DFT results

* ScAgSe2 [R3m], tellurium dopant on a selenium site (6-fold site), 1 in 14: HSE06 calculated largest spacing between adjacent energy levels near the Fermi level 1.714 eV, calculated HOMO-LUMO gap 1.714 eV
* Na2SiTeO6 [R3], neutral missing tellurium atom, 40-atom cell: PBE0-1/3 calculated largest spacing between adjacent energy levels near the Fermi level 4.006 eV, calculated HOMO-LUMO gap 4.006 eV, net spin magnetization integrated over the cell 6 μB, largest on-site spin moment 0.771 μB
* Ga6Al15Si2P19 [P1], far pair: r2SCAN (remark: doubtful: the moment doesn't fit the electron count, so bands are partly filled on this k-mesh) calculated largest spacing between adjacent energy levels near the Fermi level 1.333 eV, calculated HOMO-LUMO gap 0.000 eV
* ordered In0.25Al0.75P0.25As0.75 [Pmm2], lead dopant on an indium site, 1 in 4: vdW-DF-C09 calculated largest spacing between adjacent energy levels near the Fermi level 0.577 eV, calculated HOMO-LUMO gap 0.000 eV
* AgBi2O3F [P21/m], Ca substituting for Ag, 1 in 4: HSE06 calculated largest spacing between adjacent energy levels near the Fermi level 2.439 eV, calculated HOMO-LUMO gap 0.000 eV
* Al6AsSb5 [Cm], neutral arsenic antisite on the antimony site (site 5 of 5), 48-atom cell: HSE06 calculated largest spacing between adjacent energy levels near the Fermi level 1.470 eV, calculated HOMO-LUMO gap 1.470 eV
* BaTiV2O8 [P-3m1], bromine dopant on an oxygen site (1-fold site), 1 in 24: M08-SO (remark: doubtful) calculated largest spacing between adjacent energy levels near the Fermi level 5.859 eV
* beta-B3Si, iron dopant on a silicon site (site 1 of 2), 1 in 8: r2SCAN (remark: doubtful) calculated largest spacing between adjacent energy levels near the Fermi level 0.396 eV; vs experimental value: undoped B3Si (Imma): band gap = 2.0 eV (diffuse reflectance)
* Ti2Si3C5 [I-4m2], boron dopant on a carbon site (next to 2 Si and 2 Ti), 1 in 25: HSE06 calculated largest spacing between adjacent energy levels near the Fermi level 1.014 eV, calculated HOMO-LUMO gap 1.014 eV, net spin magnetization integrated over the cell 1 μB, largest on-site spin moment 0.290 μB
* In5NP4 [I-4]: HSE12s calculated largest spacing between adjacent energy levels near the Fermi level 0.966 eV, calculated HOMO-LUMO gap 0.966 eV
* Mg3Pb4S7 [R-3m], neutral missing sulfur atom (site 2 of 4), 42-atom cell: HISS+SOC calculated largest spacing between adjacent energy levels near the Fermi level 0.365 eV, calculated HOMO-LUMO gap 0.365 eV
* CsKZnSn [Amm2]: HSE06 calculated largest spacing between adjacent energy levels near the Fermi level 0.771 eV, calculated HOMO-LUMO gap 0.771 eV
* Cs2NiP2S6 [P2_1/c], neutral missing phosphorus atom, 44-atom cell: r²SCAN50 calculated largest spacing between adjacent energy levels near the Fermi level 5.420 eV, calculated HOMO-LUMO gap 5.420 eV, net spin magnetization integrated over the cell 5 μB, largest on-site spin moment 1.779 μB
* rhodochrosite (MnCO3) [R-3c], neutral Mn vacancy, 40-atom cell: HSE06 calculated largest spacing between adjacent energy levels near the Fermi level 3.079 eV, calculated HOMO-LUMO gap 0.023 eV, net spin magnetization integrated over the cell 3 μB, largest on-site spin moment 4.611 μB
* chalcopyrite CuGaS2 [I-42d]: RS-DDH calculated largest spacing between adjacent energy levels near the Fermi level 2.059 eV, calculated HOMO-LUMO gap 2.059 eV; vs experimental value: band gap = 2.53 eV (chalcopyrite, 298 K, direct)
* lithium niobite (LiNbO2): r²SCAN0 calculated largest spacing between adjacent energy levels near the Fermi level 3.280 eV, calculated HOMO-LUMO gap 3.280 eV